Calculated properties

With HSE06, we obtain for Ba2HfS4 in I4/mmm, tetragonal a computed bandgap energy of 1.64 eV. Calculations on BaCaNH in R3m, rhombohedral with PBE0 yield a volume of 19.6 A^3/atom. With r2SCAN+rVV10, we obtain for Tl4SrS3 in I4/mcm, tetragonal a volume of 26.5 A^3/atom. With r²SCAN, we obtain for KAlSi2O6 in C2, monoclinic a volume of 15.5 A^3/atom. As measured, KAlSi2O6 (I41/a) has a volume of 14.43 Å³/atom (diffraction). Calculations on Tm4IrHg3 in P4/mmm, tetragonal with a learned potential, quasi-harmonic to first order, on a structure that the potential relaxed and DFT didn't yield a direction-averaged linear CTE at room temperature (MLIP) of 13.4 ×10⁻⁶ K⁻¹, a mean α_L (ML potential, 300–1000 K) of 13.5 ×10⁻⁶ K⁻¹, a MLIP-predicted mode-averaged Gruneisen parameter at room temperature of 1.97, a constant-volume temperature derivative of pressure at room temperature from a machine-learned force field of 3.60 MPa/K, an a-axis CTE at room temperature (MLIP) of 14.9 ×10⁻⁶ K⁻¹ and a linear thermal expansion coefficient along the b axis at room temperature from a machine-learned potential of 14.9 ×10⁻⁶ K⁻¹. Calculations on SrPb(CO3)2 in R3m with at 0 K, r2SCAN yield a maximum clamped Pockels coefficient r^S of 7.53 pm/V, a highest clamped EO figure of merit n³r of 52.9 pm/V and a clamped n³r/ε in the optimal direction (ε parallel to the applied field) of 2.93 pm/V. With HSE06, we obtain for Sr2CdBr2Cl4 in C2, monoclinic a computed minimum direct band gap of 4.40 eV. With LDA, we obtain for AgBiSbAs5P8 in Pnma an E_form of 0.05 eV atom⁻¹. With r²SCAN, we obtain for TiVGe in I4/mmm, tetragonal a net spin moment of 0.00 μ_B/atom. Calculations on AgScTe2 in P-3m1, trigonal with r2SCAN+rVV10 yield an E_form of -0.92 eV atom⁻¹. Calculations on Rb2TlSbI6 in I4/m with r2SCAN+rVV10, averaged at 300 K yield an avg. m_h* of 0.18 mₑ. With r²SCAN, we obtain for Cu2BeSiSe4 in Pmn21, orthorhombic an E_form of -0.49 eV atom⁻¹. Calculations on Bi2Po3 in P-3m1, trigonal with r2SCAN with spin-orbit coupling yield an energy gap at the r²SCAN level with spin–orbit interaction of 0.00 eV. Calculations on CsLaO2 in P63/mmc, hexagonal with Slack's formula on r2SCAN's elastic constants yield a lattice thermal conductivity at room temperature from the Slack model of 3.0 W/m-K. With r2SCAN+rVV10 with independent particles and G0W0's gap, at 1064 nm, we obtain for NbTeI in R3m a Δn at 1064 nm (for hν < direct E_g) of 1.136 and an index of refraction at λ = 1064 nm (if hν is below the direct bandgap) of 4.01. With HSE06, we obtain for B2 potassium hydride a computed bandgap energy of 3.23 eV.